Simulation summary

Formula	Space group	System	Functional	Remark	Result	experiment
K2CoVF8	Cmme	-	r2SCAN	-	largest spin moment on one atom 2.830 μB	-
WS3	#191	-	PBE	-	bulk modulus 72 GPa	-
β-GaS	#194	-	r2SCAN+D3(BJ)	-	lowest optical phonon at the zone centre (negative if imaginary) 22.42 cm⁻¹	-
Co2LaGe2	#139	under 8 GPa pressure	revPBE	doubtful: the average over energy may be far from the value at the Fermi level itself, and can even change the other way	density of states within about 0.2 eV of the Fermi level 0.724 states/eV per atom	-
ZnHgSe2	#156	(10-10) biaxial strain, ε = +0.8%	LDA	doubtful: the gap is so narrow that the bands may be crossed or inverted	calculated band gap 0.0 eV	-
NbMo3S8	Imm2	-0.8% uniaxial strain along [100]	PBE+D3(BJ)	-	lattice constant a 3.164 Å; lattice constant b 23.84 Å; lattice constant c 5.537 Å; density 5.066 g/cm³; mean distance to the nearest neighbour 2.405 Å; shortest distance from Nb to its first shell of neighbours 2.430 Å	-
Ni3Co3Cu2	#99	-	EAM (force field)	-	elastic constant C44 108.9 GPa	-
rutile-type CaBr2	-	-	r2SCAN	-	volume 34 Å³/atom	CaBr2 (Pnnm): volume = 32.74 Å³/atom (diffraction)
MoWO6	#99	(001) biaxial strain, ε = +1.2%	PET-OMat-S (machine-learned potential)	-	energy relative to the unstrained cell 5.352 meV/atom; mean in-plane stress, positive in tension 4.976 GPa	-
Ni2Co3Si10	#12	uniaxial strain ε = -2% along [100]	r2SCAN	-	density of states within about 0.4 eV of the Fermi level 0.202 states/eV per atom; energy relative to the unstrained cell 4.314 meV/atom; uniaxial stress, positive in tension -5.711 GPa	-
Ti2SnPb3O9	#65	-	AM05	doubtful	hole mass (harmonic mean over directions) 0.504 m_e	-
SnGeSi	Imm2	+0.8% biaxial strain in the (100) plane	PBEsol	-	volume 26 Å³/atom	-
layered hexagonal ScN	-	-	HSE06+D3(BJ)-ATM	-	calculated smallest direct gap 2.324 eV	ScN (rock-salt, Fm-3m): smallest direct gap = 2.1 eV
ZrMo7Si8	Pmmm	-	MACE-MPA-0 (machine-learned potential)	doubtful: it relaxed to a cell whose proportions differ from the given one's by over 8%; without LO-TO splitting	highest zone-center phonon frequency 380 cm-1	-
Ga5AlN6	P3m1	+2.4% biaxial strain in the (0001) plane	r2SCAN	-	calculated smallest direct gap 2.353 eV	-
EuCd2PSb	P3m1	-	MACE-MPA-0 (machine-learned potential)	-	shear modulus (Hill average) 20.57 GPa; Young's modulus (Hill average) 53.73 GPa; elastic constant C11 77.81 GPa; elastic constant C12 37.85 GPa; elastic constant C13 28.84 GPa; elastic constant C33 70.12 GPa	-
Zn4CdMg3O8	#6	under +1.5% shear between [001] and [010]	PBEsol	doubtful: the differences between the cells may be largely numerical noise or rounding	mean electron effective mass 0.21 m_e	-
In4PAs3	#25	(001) biaxial strain, ε = -2.4%	GFN1-xTB (tight binding)	-	volume 27 Å³/atom	-
Al2Hf5C3	#166	(0001) biaxial strain, ε = -2.4%	PBE	-	lattice constant a 3.205 Å; lattice constant c 51.74 Å; density 10.63 g/cm³; mean distance to the nearest neighbour 2.389 Å; shortest distance from C to its first shell of neighbours 2.207 Å; longest distance from C to its first shell of neighbours 2.320 Å	-
AlGa	Pnma	-	PBE	doubtful	density of states within about 0.2 eV of the Fermi level 0.356 states/eV per atom	-
AlNi2PtIr4	#166	-	PBEsol	-	volume 13 Å³/atom	-
AlInSc2N4	#123	-	PBEsol	-	elastic constant C13 121.9 GPa; elastic constant C33 335.6 GPa; elastic constant C44 150.9 GPa; Poisson's ratio (Hill average) 0.219; longitudinal speed of sound in a polycrystal 8.429 km/s; transverse speed of sound in a polycrystal 5.058 km/s	-
SbVS4	#156	(0001) biaxial strain, ε = -3%	vdW-DF-cx	-	calculated band gap 0.0 eV	-
MnRb4Ge2O7	#2	-	r2SCAN	-	net magnetic moment 0.4 μB/atom	-
Bi5SbSe4Te5	#8	(001) biaxial strain, ε = +1.2%	PBE+D3(BJ)	-	energy relative to the unstrained cell 1.889 meV/atom; mean in-plane stress, positive in tension 0.815 GPa	-
HfSSe	#164	-	rev-vdW-DF2	-	calculated smallest direct gap 1.500 eV	-
LaOH	Fddd	at 6 GPa	r2SCAN+SOC	-	hole mass (harmonic mean over directions) 1.185 m_e	-
Ag2Ni6LiF18	#150	-	r2SCAN	-	calculated gap between filled and empty bands at the mesh's k-points, which can be wider than the band gap (0 if under 0.1 eV) 0.00 eV	-
cinnabar-type HgTe	-	under 0.5 GPa pressure	GLLB-SC	-	calculated band gap 1.0 eV	HgTe (F-43m) at ambient pressure: band gap = 0.0 eV (300 K)
simple cubic Si	-	under 10 GPa pressure	PBE	-	density of states within about 0.4 eV of the Fermi level 0.407 states/eV per atom	-
FeGe2	P4/mmm	-	PBE	-	net magnetic moment 0.1 μB/atom	-
NbTaO5	#6	uniaxially strained by +3% along [001], zero transverse strain	PBE	-	mean distance to the nearest neighbour 1.941 Å; shortest distance from O to its first shell of neighbours 1.885 Å; longest distance from O to its first shell of neighbours 2.231 Å	-